Calculated properties

DD-r2SCANH predicts that CaPb3Ge2O8 (C2, monoclinic) has a calculated direct band gap of 4.912 eV.
PET-OMAD-S (machine-learned potential) gives Ca2AuCu4As3 (P-4m2) (+1.2% biaxial strain in the (001) plane) an atomic volume of 17.4 Å³/atom.
HSE06 predicts that B7As3Sb4 (R3, rhombohedral) (remark: doubtful: the k-points may have missed a band edge, or a crossing of bands) has a calculated direct band gap of 2.675 eV.
r2SCAN+D3(BJ) gives SbSeCl (C2) (remark: doubtful: it includes the strain energy of another functional's geometry) an energy per atom referenced to the P21/m atomic arrangement of 82.14 meV/atom.
PBEsol predicts that Ni5CuGa4 (P4/mmm, tetragonal) (-0.8% biaxial strain in the (001) plane) has a DOS within ~0.2 eV of E_F of 0.473 states/eV per atom and an average in-plane stress (σ_xx + σ_yy)/2 (tensile > 0) of -0.502 GPa.
r2SCAN predicts that Hf5Ag3 (P4/mmm, tetragonal) (on the lattice of Hf5Pd3) has a DOS within ~0.2 eV of E_F of 0.717 states/eV per atom.
PBEsol+DMFT gives CaNiO2 (P4/mmm, tetragonal) a calculated band gap of 0.25 eV.
SevenNet-l3i5 (machine-learned potential) predicts that Rb2Sn2PBi (P3m1, trigonal) has a bulk modulus B of 16 GPa.
LDA gives Cr4BC (I422) (+1.6% biaxial strain in the (001) plane) a DOS within ~0.2 eV of E_F of 0.888 states/eV per atom.
PBEsol predicts that Ni7Zn3 (C2/m) (spins ferromagnetic) has a calculated band gap of 0.00 eV.
HSE06 predicts that HgMoIr2 (P4/mmm, tetragonal) has a lowest ω_opt(Γ) (< 0 if imaginary) of 69.67 cm^-1.
optPBE-vdW predicts that C10HgMn2O10 (P-1, triclinic) (at 3 GPa) has an electron effective mass of 2.49 mₑ.
PBEsol predicts that NpCuPO (P4/nmm, tetragonal) (+0.8% uniaxial strain along [001]) has an atomic volume of 13.9 Å³/atom. Measurements on unstrained NpCuPO (P4/nmm) find a volume of 14.57 Å³/atom (100 K, diffraction).
HSE06 predicts that SiSe2 (P21/c) has a cell length a of 7.875 Å, a lattice constant b of 8.003 Å, a c-axis lattice parameter of 15.82 Å, a density ρ of 3.797 g/cc, an average nearest-neighbor distance of 2.283 Å and a β (conventional cell) of 101.8 degrees. As measured, SiSe2 (Ibam) has a density of 3.65 g/cm³.
LDA gives RuNi2Pt2Pd (P4/mmm, tetragonal) (-1% biaxial strain in the (001) plane) a DOS within ~0.2 eV of E_F of 1.579 states/eV per atom, a spin polarization around the Fermi energy of -29.29 % and a largest on-site spin moment of 0.439 Bohr magnetons.
HSE06 gives Sr2Si3O8 (C2/m, monoclinic) a calculated band gap of 5.57 eV.